Zr4TiNb3Ge4 (space group I-42m) was studied in PBEsol (remark: doubtful), where its formation energy referenced to the P4/nmm phases of ZrTiGe and ZrNbGe equals -3.512 meV/atom.
AgLiCdO2 (space group C2/m) was studied in HISS, where its calculated bandgap equals 1.83 eV.
NaCd2InSe4 (space group I-42m) was studied in PBEsol, where its bulk modulus equals 41 GPa.
Within DD-PBE0, RbKAgAs (space group P2_1/m) is found to have a calculated lowest direct band-gap energy E_dir of 2.072 eV.
Ga7NP6 (space group R3m) was studied in r²SCAN, where its formation energy equals -0.42 eV atom⁻¹.
Within r²SCAN, Ti5W (space group P4/mmm) is found to have a formation energy of 0.10 eV atom⁻¹.
ordered Sc0.5Al0.5N (space group R-3m) ([1-100]–[11-20] shear strain: +6.75%) was studied in HSE06, where its calculated lowest direct band-gap energy E_dir equals 3.661 eV.
VW (space group Cmmm) was studied in PBEsol+DMFT, where its largest persistent d-electron local moment in the paramagnet equals 0.213 μB, its max. d-shell μ_inst equals 1.842 μB and its quasiparticle mass enhancement factor m*/m_b equals 1.204.
CaPtAs2O8 (space group C2/m) ((001) in-plane biaxial strain of +2%, no out-of-plane cell relaxation) was studied in r²SCAN, where its static dielectric constant ε_0 equals 11.5.
Within HSE06, ordered In0.2Ga0.8Sb (space group R3m) (P = 6 GPa) is found to have a calculated lowest direct band-gap energy E_dir of 0.892 eV.
Within LAK, Si2SnGe (space group Cc) (-1% uniaxial strain along [001]) is found to have an E(ε) − E(0) of 1.051 meV/atom and a uniaxial normal stress (compression negative) of -1.346 GPa.
Within PET-OMat-S (machine-learned potential), BaCaBeSb2 (space group Cmc2_1) (+1.6% biaxial strain parallel to (100)) is found to have a lowest zone-center optical phonon frequency (negative if imaginary) of 51.23 cm-1.
GeSnO4 (space group P2/c) was studied in PET-OMAD-S (machine-learned potential), where its Hill-averaged shear modulus G_H equals 97.51 GPa, its E_Hill equals 252.4 GPa, its ν_VRH equals 0.294, its aggregate compressional wave velocity V_P equals 7.053 km/s, its polycrystalline shear wave velocity equals 3.810 km/s and its Debye temperature (elastic) equals 577.8 K.
Fr2KIBr2 (space group C2/m) was studied in mBEEF, where its electron effective mass equals 0.39 m_0.
Within LDA, ScGeSbTe4 (space group R3m) is found to have a formation energy of -0.50 eV atom⁻¹.
Within BLYP, Ag4Pd4Ge (space group I4/mmm) is found to have a calculated bandgap of 0.00 eV.
Co4N (space group Pm-3m) (-1.5% biaxial strain in the (111) plane) was studied in r²SCAN, where its density of electronic states g(E) within roughly 0.2 eV on either side of the Fermi level equals 0.830 states/eV per atom, its spin polarization near E_F equals -75.56 %, its largest on-site spin moment equals 2.101 μB, its E(ε) − E(0) equals 2.440 meV/atom and its mean biaxial stress (tension positive) equals -4.222 GPa. Measurements on Co4N (Pm-3m) find an ordered moment of 1.48 μB (film, for Co, 300 K, XMCD).
Sc2Y (space group I4/mmm) was studied in r²SCAN, where its density of electronic states g(E) within roughly 0.2 eV on either side of the Fermi level equals 1.912 states/eV per atom, its mean Fermi velocity ⟨v_F⟩ equals 2.178 10⁵ m/s, its Hill-averaged shear modulus G_H equals 11.73 GPa, its E_Hill equals 32.43 GPa, its elastic constant C11 equals 73.38 GPa and its elastic constant C12 equals 18.07 GPa.
Within PET-OMat-S (machine-learned potential), ordered W1.5Mo1.5Pt (space group P-4m2) is found to have a bulk modulus of 261 GPa.
Within PBEsol, Cu4Zr2Se3S3 (space group Cm) (-4.5% biaxial strain in the (001) plane) is found to have a lowest zone-center optical phonon frequency (negative if imaginary) of 50.14 cm-1.
Within DD-RSH-CAM, BeZnCd2S4 (space group P-42m) is found to have a calculated bandgap of 3.46 eV.
Within revTPSS, chalcopyrite AgAlS2 (space group I-42d) is found to have a calculated bandgap of 2.10 eV. When it is measured, the band gap is 3.13 eV (single crystal, room-temperature gap).
Within PET-OMat-S (machine-learned potential), Li2RbPS4 (space group I-42m) is found to have a cell volume per atom of 23.0 Å³ per atom.
NbCoGa2 (space group P4/mmm) was studied in WC, where its magnetic moment per atom equals 0.09 μ_B/atom.
Within PBEsol, HgCdSTe (space group R3m) is found to have a cell volume per atom of 29.5 Å³ per atom.
ZrSnSeTe3 (space group P3m1) was studied in r2SCAN+rVV10, where its cell volume per atom equals 30.1 Å³ per atom.
MgLi2SnTe4 (space group I-4) was studied in r²SCAN, where its hole effective mass m_h* harmonically averaged over directions equals 0.461 m_0.
Within HSE06, ScTiRu (space group P-62m) is found to have a cell volume per atom of 17.7 Å³ per atom.
Within PBEsol, GaPTe3Se (space group P1) is found to have a highest Γ-point phonon frequency of the simulation cell of 387.4 cm-1.
RhIn6 (space group P4/mmm) (cell parameters taken from NiIn6) was studied in r²SCAN, where its density of electronic states g(E) within roughly 0.2 eV on either side of the Fermi level equals 0.492 states/eV per atom.
ordered W0.5Mo0.5Ru (space group Pmmm) was studied in rev-vdW-DF2, where its formation energy equals 0.06 eV atom⁻¹.
Within rev-vdW-DF2, Ta3Sb (space group Pm-3m) (remark: doubtful) is found to have a density of electronic states g(E) within roughly 0.2 eV on either side of the Fermi level of 0.304 states/eV per atom and a mean Fermi velocity ⟨v_F⟩ of 3.673 10⁵ m/s.